compound & symmetry & system & measured & method & volume [Å³ per atom] \\
\hline
ordered Ga0.5In0.5P0.5Sb0.5 & R3m & uniaxial strain ε = +0.8% along [0001] & - & PET-MAD-S 1.6 (machine-learned potential) & 27.3 \\
zinc silicon nitride (ZnSiN2) & R3m & - & - & revPBE & 10.9 \\
Nb2S3Se & P3m1 & - & - & GFN1-xTB (tight binding) & 16.5 \\
ordered CoNiGe0.5Si1.5 & Pm & (001)-plane biaxial strain: -0.5% & - & DFT (PBE) & 12.4 \\
SnGeSiO6 & P2 & - & - & rigid-ion Morse (force field) & 18.0 \\
ordered TiSe1.5Te0.5 & P3m1 & - & - & rev-vdW-DF2 & 23.3 \\
La-Y compound LaY & R-3m & under an applied pressure of 4 GPa & - & PET-MAD-S 1.6 (machine-learned potential) & 31.3 \\
hcp palladium & - & - & Pd (Fm-3m): volume 14.75 Å³/atom (diffraction) & GFN1-xTB (tight binding) & 15.9 \\
Ta3NbC4 & P-6m2 & - & - & DFT (PBE) & 13.2 \\
TaTiGeSi3 & C2 & under an applied pressure of 6 GPa & - & DFT (PBE) & 14.4 \\
YScN2 (yttrium scandium nitride) & C2/m & ordered C2/m structure & - & DFT (PBEsol) & 12.8 \\
Cd3CTe & Pmmm & - & - & DFT (PBE) & 23.7 \\
ordered Ta0.5Nb0.5As0.5P0.5 & Cm & uniaxial strain ε = +1.2% along [010] & - & DFT (PBE) & 16.8 \\
NiCu2Al & P2/m & - & - & DFT (PBEsol) & 11.7 \\
ordered CdS0.75Se0.25 & C2/m & - & - & DFT (PBE) & 21.5 \\
In3Ga2AlSb6 (indium gallium aluminum antimonide) & C222 & - & - & r2SCAN meta-GGA & 32.0 \\
TiCO4 & Cmmm & - & - & SevenNet-0 (machine-learned potential) & 8.4 \\
Re2AgGa & P4/mmm & - & - & DFT (PBEsol) & 14.8 \\
CdZnTeSe & I212121 & - & - & DFT (PBE) & 29.3 \\
GaAuSeTe & R3m & (0001)-plane biaxial strain: -0.5% & - & SevenNet-0 (machine-learned potential) & 28.6 \\
ordered Ta0.5Nb0.5As & Imm2 & (100)-plane biaxial strain: +2.4% & - & r2SCAN meta-GGA & 18.0 \\
Ga3ScO6 & R3 & R3 order with 50% unlike pairs & - & DFT (PBEsol) & 10.2 \\
Pb2AsI & Amm2 & under an applied pressure of 3 GPa & - & rev-vdW-DF2 & 30.1 \\
L12 PtFe3 & - & under an applied pressure of 9 GPa & PtFe3 (Pm-3m) at ambient pressure: volume 12.97 Å³/atom (diffraction) & MEAM (force field) & 12.1 \\